Computed values

Formula  Symmetry  System  Theory  Remark  Result  lab value
RuPtCoNi2Al3  R3m  2 + 2 superlattice  vdW-DF-cx  -  density of states within about 0.4 eV of the Fermi level 0.847 states/eV per atom; spin polarisation near the Fermi level -38.09 %; largest spin moment on one atom 1.466 μB  -
MnCoSi  P63/mmc  -  DFT-LDA  -  volume 11 Å³/atom  MnCoSi (Pnma): volume = 12.27 Å³/atom (diffraction)
chalcopyrite MgSnSb2  -  -  DFT-LDA  doubtful: it includes the strain energy of another functional's geometry  formation energy -0.1 eV/atom  -
Ta2Cr3Co  R-3m  -  DFT (PBEsol)  -  calculated band gap 0.0 eV  -
TaCoMo  P-4m2  2 + 2 superlattice  DFT-LDA  -  density of states within about 0.4 eV of the Fermi level 1.157 states/eV per atom  -
Rb2MnCl4  I4/mmm  -  PET-OMat-S (machine-learned potential)  not the ground state  formation energy -1.8 eV/atom  -
YLuNi4Sb2  P-3m1  2/2 superlattice  r2SCAN meta-GGA  -  volume 17 Å³/atom  -
sphalerite-type CdSe  -  -  vdW-DF3-opt2  -  volume 29 Å³/atom  CdSe (P63mc): volume = 28.05 Å³/atom (diffraction)
SrLaRh  Cmcm  -  HSE06 hybrid DFT  -  calculated band gap 0.0 eV  -
AlGaSSe2  Imm2  1 + 1 superlattice  r2SCAN meta-GGA  -  volume 27 Å³/atom  -
Ag2O3  Fdd2  -  DFT (PBEsol)  -  electron effective mass 0.90 m_e  -
BaPtRuGe2  I-4m2  -  TM  -  density of states within about 0.4 eV of the Fermi level 0.349 states/eV per atom  -
ZrNbC  P3m1  1/1 superlattice  rSCAN  -  formation energy -0.6 eV/atom  -
LaAgIn3  I4mm  -  r2SCAN meta-GGA  -  formation energy -0.5 eV/atom  -
Pt2Cu3Au3  P2/m  1/1 superlattice  r2SCAN meta-GGA  -  density of states within about 0.4 eV of the Fermi level 0.346 states/eV per atom  -
Cd2In2BiSbSe2  Pm  2/2 superlattice  r2SCAN meta-GGA  -  volume 33 Å³/atom  -